According to PET-MAD-S 1.6 (machine-learned potential), N6Nb3Ta2Ti (space group P3m1) (remark: without LO-TO splitting) has a highest zone-center phonon frequency of 771 cm-1.
At the PBE level, vaterite CCaO3 (Ama2 model) (+1% (001) biaxial strain) shows a lattice constant a of 8.612 Å, a lattice constant b of 6.613 Å, a lattice constant c of 4.551 Å, a density of 2.565 g/cm³, a mean distance to the nearest neighbour of 1.512 Å and a shortest distance from Ca to its first shell of neighbours of 2.367 Å. When CCaO3 (Ama2) is measured, a = 8.491, b = 6.391, c = 4.503 Å (diffraction, on the paper's own axes). When unstrained CCaO3 (calcite, R-3c) is measured, the density is 2.71 g/cm³ (298 K).
According to optB86b-vdW, GaN5Sc4 (space group R-3m) (at the lattice parameters of Sc4InN5) has a theoretical band gap of 0.5 eV.
At the PBEsol level, Fe3Ga2Mn3 (space group C2/m) (+0.8% (010) biaxial strain) shows a density of states within about 0.2 eV of the Fermi level of 0.918 states/eV per atom, a spin polarisation near the Fermi level of 2.10 %, a largest spin moment on one atom of 1.922 μB, an energy relative to the unstrained cell of 0.471 meV/atom and a mean in-plane stress, positive in tension of 0.779 GPa.
At the HSE06@PBE level, a nanosheet of Au2MgS4Si shows a theoretical band gap of 2.8 eV.
At the WC level, CuKN2V (space group P-4m2) shows a theoretical band gap of 0.0 eV.
At the PBE level, Pb3STe2 (space group I4/mmm) (+0.8% (001) biaxial strain) shows a volume of 33 Å³/atom.
At the PBE level, GeNi3PdSi3 (space group Pm) shows a theoretical band gap of 0.0 eV.
According to PET-OMat-S (machine-learned potential), PtNiAl (space group P3m1) (remark: without LO-TO splitting) has a highest zone-center phonon frequency of 366 cm-1.
According to r2SCAN+rVV10, CPbSiSn (space group R3m) has a density of 7.709 g/cm³, a mean distance to the nearest neighbour of 2.233 Å, a lattice constant a of 3.179 Å, a lattice constant c of 27.02 Å and a mean distance from the Pb site to its first shell of neighbours of 2.817 Å.
At the PBE level, AgLiTa2O6 (space group Cmmm) (at 3 GPa) shows a mean electron effective mass of 0.42 m_e.
At the r2SCAN level, AlGa2N3 (space group P3m1) (P3m1 site ordering, fraction of unlike pairs = 17%) shows an energy relative to the P3m1 order with 33% unlike pairs of -0.692 meV/atom.
At the PBEsol level, AgBrClNa (space group R3m) shows a static dielectric constant of 9.
At the PBE+D4 level, Ba2CuO6Te (space group I4/mmm) shows a net magnetic moment of 0.1 μB/atom.
According to PBEsol, β-Ag2Te (space group P21/c) (+0.75% biaxial strain in the (001) plane) has a theoretical band gap of 0.0 eV. Experiment gives unstrained Ag2Te (P21/c) a band gap of 0.02 eV.
At the HSE06@PBE level, AlAs3Ga3P (space group Pm) shows a theoretical smallest direct gap of 1.835 eV.
According to SevenNet-0+D3(BJ) (machine-learned potential), CdS (space group P6_3mc) (at the lattice parameters of CdSe) has an elastic constant C44 of 15.48 GPa, a Poisson's ratio (Hill average) of 0.257, a longitudinal speed of sound in a polycrystal of 3.567 km/s, a transverse speed of sound in a polycrystal of 2.040 km/s and an elastic Debye temperature of 220.2 K. As measured, unstrained CdS (P63mc) has a longitudinal speed of sound of 4.25 km/s (single crystal, low temperature, resonant Brillouin scattering) and a transverse speed of sound of 1.8 km/s (300 K). As measured, unstrained CdS (hexagonal, P63mc) has a C44 of 14.7 GPa (single crystal, 293 K, ultrasonic) and a Poisson's ratio of 0.38 (293 K, polycrystal average from single-crystal data). As measured, unstrained CdS (wurtzite, P63mc) has a Debye temperature of 215 K (calorimetric, low-temperature limit).
At the PBEsol level, AgCrS2 (space group C2/m) (+1.2% (001) biaxial strain) shows a net magnetic moment of 0.0 μB/atom.
At the r2SCAN+rVV10 level, FeMnTe2 (space group P-3m1) ((0001) plane strained biaxially by +1%, remaining dimensions unchanged) shows a net magnetic moment of 1.3 μB/atom.
According to PET-OMat-S (machine-learned potential), N2NbV (space group P-6) (-1.5% (0001) biaxial strain) has an energy relative to the unstrained cell of 10.21 meV/atom and a mean in-plane stress, positive in tension of -11.36 GPa.
At the AM05 level, AlCuS2 (space group Pmn2_1) (remark: doubtful: it includes the strain energy of another functional's geometry) shows a formation energy of -0.7 eV/atom.
At the PBEsol level, C4PbSi3 (space group Cm) shows a density of 5.854 g/cm³, a mean distance to the nearest neighbour of 1.927 Å, a lattice constant a of 12.00 Å, a lattice constant b of 3.218 Å, a lattice constant c of 5.606 Å and a β of the conventional cell of 117.2 °.
At the MACE-MPA-0 (machine-learned potential) level, Ge3Ni2Pd2Si (space group Pm) (+1.2% (001) biaxial strain) shows a volume of 15 Å³/atom.
According to PBE0, Sr (space group C2/m) has a theoretical band gap of 0.0 eV. In experiments on Sr (phase not stated), the band gap is 0 eV (metallic, no gap).